First-principles data

SrMg2N2 (P-3m1)
functional: PBE
calculated largest eigenvalue gap in the neighborhood of the Fermi level: 1.700 eV
calculated energy of the lowest unoccupied state relative to the highest occupied state: 1.700 eV

α-quartz SiO2 (P3121), neutral Cu interstitial, 27-atom cell
functional: PBE
calculated largest eigenvalue gap in the neighborhood of the Fermi level: 1.515 eV
calculated energy of the lowest unoccupied state relative to the highest occupied state: 0.000 eV
lab value: undoped SiO2 (quartz, P3121): band gap = 9.0 eV (approximate)

SnSi2 (C2/m)
functional: HSE06
remark: doubtful: the k-points may have missed a band edge, or a crossing of bands
calculated largest eigenvalue gap in the neighborhood of the Fermi level: 0.829 eV
calculated energy of the lowest unoccupied state relative to the highest occupied state: 0.829 eV

YSi2TaO8 (I-4m2), neutral Ta on the Si site (site 2 of 2), cell size N_atoms = 36
functional: PBE
calculated largest eigenvalue gap in the neighborhood of the Fermi level: 3.175 eV
calculated energy of the lowest unoccupied state relative to the highest occupied state: 0.056 eV

Al3PAs2 (I-4m2)
functional: PBEsol
calculated largest eigenvalue gap in the neighborhood of the Fermi level: 1.329 eV
calculated energy of the lowest unoccupied state relative to the highest occupied state: 1.329 eV

ordered Cd0.25Zn0.75Se (P-43m), In incorporated on the Cd sublattice, substituted fraction x = 1/4
functional: PBEsol
calculated largest eigenvalue gap in the neighborhood of the Fermi level: 0.845 eV
calculated energy of the lowest unoccupied state relative to the highest occupied state: 0.000 eV
lab value: Cd0.25Zn0.75Se (alloy, F-43m): band gap = 2.46 eV (film, 15 K, photoluminescence)

ordered Sc0.25In0.25Al0.5N (R3m), neutral In on the Sc site, cell size N_atoms = 32
functional: HSE06
calculated largest eigenvalue gap in the neighborhood of the Fermi level: 2.995 eV
calculated energy of the lowest unoccupied state relative to the highest occupied state: 2.995 eV

In2SeS2 (Cc)
functional: r2SCAN
calculated largest eigenvalue gap in the neighborhood of the Fermi level: 1.937 eV
calculated energy of the lowest unoccupied state relative to the highest occupied state: 1.937 eV

ordered Mg0.5Zn0.5O (R-3m), -3% biaxial epitaxial strain on (0001), i.e. {111} referred to the cubic parent cell
functional: HSE06
calculated largest eigenvalue gap in the neighborhood of the Fermi level: 4.631 eV
calculated energy of the lowest unoccupied state relative to the highest occupied state: 4.631 eV
lab value: Mg0.5Zn0.5O (alloy): band gap = 4.5 eV (film, metastable solid solution)

RbScO2 (P63/mmc), under -4.5% of biaxial strain in the (0001) plane
functional: LDA
calculated largest eigenvalue gap in the neighborhood of the Fermi level: 3.145 eV
calculated energy of the lowest unoccupied state relative to the highest occupied state: 3.145 eV

ordered Zr1.5Hf1.5N4 (Imm2)
functional: HSE06
calculated largest eigenvalue gap in the neighborhood of the Fermi level: 1.774 eV
calculated energy of the lowest unoccupied state relative to the highest occupied state: 1.774 eV

ordered Hf0.5Zr0.5S2 (P-3m1), neutral vacancy on the Zr sublattice, cell size N_atoms = 36
functional: PBE
calculated largest eigenvalue gap in the neighborhood of the Fermi level: 0.540 eV
calculated energy of the lowest unoccupied state relative to the highest occupied state: 0.540 eV

K2PdCl6 (Fm-3m), S substituting for Cl, 4.17% S
functional: HSE06
remark: doubtful
calculated largest eigenvalue gap in the neighborhood of the Fermi level: 1.190 eV

ordered Sc0.25Al0.75N (Cm), Hf incorporated on the Sc sublattice (site 2 of 2), substituted fraction x = 1/4
functional: HSE06
calculated largest eigenvalue gap in the neighborhood of the Fermi level: 3.558 eV
calculated energy of the lowest unoccupied state relative to the highest occupied state: 0.697 eV
total magnetic moment per cell: 0.999 μB
largest local spin magnetic moment μ_spin: 0.203 μB

ordered CuIn0.5Al0.5O2 (P-3m1)
functional: PBEsol
calculated largest eigenvalue gap in the neighborhood of the Fermi level: 0.678 eV
calculated energy of the lowest unoccupied state relative to the highest occupied state: 0.678 eV

alpha-Al2O3 (R-3c)
functional: AM05
calculated largest eigenvalue gap in the neighborhood of the Fermi level: 5.850 eV
calculated energy of the lowest unoccupied state relative to the highest occupied state: 5.850 eV
lab value: band gap = 8.8 eV (α (sapphire))

ordered W0.75Mo0.25S2 (Imm2)
functional: HSEsol
remark: doubtful: the step to a band edge, which was taken from another method's bands, may not hold here
calculated largest eigenvalue gap in the neighborhood of the Fermi level: 1.454 eV
calculated energy of the lowest unoccupied state relative to the highest occupied state: 1.454 eV
lab value: W0.75Mo0.25S2 (alloy, P63/mmc): band gap = 2.27 eV (1 layer, 300 K, scanning tunnelling spectroscopy)

Pb4SnSe2Te3 (Cm), neutral He in an interstitial position, cell size N_atoms = 30
functional: HSE06@PBE
calculated largest eigenvalue gap in the neighborhood of the Fermi level: 0.635 eV
calculated energy of the lowest unoccupied state relative to the highest occupied state: 0.635 eV

ordered Ge0.9Si0.1 (Cm)
functional: PBE
calculated largest eigenvalue gap in the neighborhood of the Fermi level: 0.248 eV
calculated energy of the lowest unoccupied state relative to the highest occupied state: 0.248 eV

ordered WS1.5Se0.5 (R3m), F incorporated on the S sublattice (site 1 of 3), substituted fraction x = 1/12
functional: LDA
calculated largest eigenvalue gap in the neighborhood of the Fermi level: 0.450 eV
calculated energy of the lowest unoccupied state relative to the highest occupied state: 0.000 eV

SrCaAsI (Pmm2), neutral vacancy on the Ca sublattice, cell size N_atoms = 32
functional: vdW-DF-C09
calculated largest eigenvalue gap in the neighborhood of the Fermi level: 0.848 eV
calculated energy of the lowest unoccupied state relative to the highest occupied state: 0.848 eV

ordered Sn0.5GeSi1.5N4 (C2), Ga incorporated on the Si sublattice (site 2 of 2), substituted fraction x = 1/6
functional: HSEsol
calculated largest eigenvalue gap in the neighborhood of the Fermi level: 2.187 eV
calculated energy of the lowest unoccupied state relative to the highest occupied state: 1.129 eV
total magnetic moment per cell: 1 μB
largest local spin magnetic moment μ_spin: 0.502 μB

ordered Hf0.75Zr0.25O2 (I-42m), neutral vacancy on the O sublattice (next to 2 Hf), cell size N_atoms = 24
functional: PBE
calculated largest eigenvalue gap in the neighborhood of the Fermi level: 2.489 eV
calculated energy of the lowest unoccupied state relative to the highest occupied state: 1.154 eV

ordered WS0.5Se1.5 (P3m1), N incorporated on the Se sublattice (site 2 of 3), substituted fraction x = 1/12
functional: GFN1-xTB (tight binding)
calculated largest eigenvalue gap in the neighborhood of the Fermi level: 0.445 eV
calculated energy of the lowest unoccupied state relative to the highest occupied state: 0.000 eV

β-germanium nitride
functional: HSE06
calculated largest eigenvalue gap in the neighborhood of the Fermi level: 3.522 eV
calculated energy of the lowest unoccupied state relative to the highest occupied state: 3.522 eV

ordered Ge0.75Si0.25 (P1)
functional: GFN1-xTB (tight binding)
calculated largest eigenvalue gap in the neighborhood of the Fermi level: 0.273 eV
calculated energy of the lowest unoccupied state relative to the highest occupied state: 0.273 eV

Pb2SnBr2I4 (P3m1)
functional: HSEsol
calculated largest eigenvalue gap in the neighborhood of the Fermi level: 2.674 eV
calculated energy of the lowest unoccupied state relative to the highest occupied state: 2.674 eV

ordered Ge0.5Si0.5O2 (Cmmm), N incorporated on the O sublattice (next to 1 Ge and 2 Si), 12.5% N doping, +1% biaxial strain in the (001) plane ({001} in the parent tetragonal cell)
functional: LDA
calculated largest eigenvalue gap in the neighborhood of the Fermi level: 1.542 eV
calculated energy of the lowest unoccupied state relative to the highest occupied state: 0.000 eV

SnPtS4 (C2/m), As substituting for S (next to 2 Pt and 1 Sn), 1 in 24
functional: PBE0
remark: doubtful
calculated largest eigenvalue gap in the neighborhood of the Fermi level: 1.192 eV
calculated energy of the lowest unoccupied state relative to the highest occupied state: 1.192 eV

CdZn2O3 (P6_3mc), neutral vacancy on the O sublattice (next to 1 Cd and 3 Zn), cell size N_atoms = 36
functional: r2SCAN0
calculated largest eigenvalue gap in the neighborhood of the Fermi level: 2.278 eV
calculated energy of the lowest unoccupied state relative to the highest occupied state: 2.278 eV

tetragonal strontium titanate (I4/mcm)
functional: PBE
calculated largest eigenvalue gap in the neighborhood of the Fermi level: 2.018 eV
calculated energy of the lowest unoccupied state relative to the highest occupied state: 2.018 eV
lab value: band gap = 3.22 eV (perovskite, single crystal, 8 K, photoluminescence)

ScAlIn2O6 (R3), Y incorporated on the Al sublattice, substituted fraction x = 1/4
functional: HSE06
calculated largest eigenvalue gap in the neighborhood of the Fermi level: 4.251 eV
calculated energy of the lowest unoccupied state relative to the highest occupied state: 4.251 eV